{"compound": "AlZr", "space_group": "P6̄m2", "system": "substitutional vanadium on the zirconium site, site fraction 1/18", "method": "r²SCAN", "substitutional energy [eV]": 0.5}
{"compound": "C", "space_group": "Fd-3m", "system": "(111) surface, 14.4 Å film, hydrogen-capped", "method": "LDA", "IP [eV]": 3.7}
{"compound": "Cd2SeS", "space_group": "Pmn21", "system": "(100) surface, 4.3 Å film", "method": "r²SCAN", "IP [eV]": 6.1}
{"compound": "PdNiSi₂", "space_group": "Pmc2₁", "system": "(010) surface plane, 11.7 Å thick layer", "method": "r²SCAN", "density of states N(E) averaged over approximately E_F ± 0.2 eV [states/eV per atom]": 0.441}
{"compound": "Al₂CTe", "space_group": "R3m", "method": "SevenNet-l3i5 (machine-learned potential)", "formation energy [eV per atom]": -0.1}
{"compound": "HfTa₄C₅ (tetratantalum hafnium pentacarbide)", "space_group": "C2/m", "system": "(100) surface plane, 4.6 Å thick layer", "method": "GGA-PBEsol", "surface energy [J/m2]": 4.1}
{"compound": "B₂NP", "space_group": "R3m", "method": "mBJ", "theoretical largest gap near E_F [eV]": 1.324, "theoretical gap between the highest occupied and lowest unoccupied levels [eV]": 1.324}
{"compound": "Si₃Ge", "space_group": "Cc", "system": "(010) surface plane, H-terminated 13.5 Å slab", "method": "GGA-PBE", "remark": "doubtful", "density of states N(E) averaged over approximately E_F ± 0.2 eV [states/eV per atom]": 0.033}
{"compound": "CaCl₂ (calcium chloride)", "system": "thin (001)-oriented layer, around 10 Å in thickness", "method": "LDA", "electron affinity [eV]": 2.1}
{"compound": "GaSe", "space_group": "P-6m2", "method": "HSE06@PBE", "theoretical band-gap energy [eV]": 1.5, "observed": "band gap 2.1 eV (layered bulk, photoluminescence)"}
{"compound": "dhcp cobalt", "system": "(0001) surface plane, 4.0 Å thick layer", "method": "GGA-PBEsol", "density of states N(E) averaged over approximately E_F ± 0.2 eV [states/eV per atom]": 0.780, "spin polarization near the Fermi level [%]": -57.86, "highest spin moment of any atom [μ_B]": 1.738}
{"compound": "Ni₃In₂Bi₂", "space_group": "C2/m", "system": "(001) surface plane, 5.1 Å thick layer", "method": "GGA-PBEsol", "workfunction [eV]": 4.2}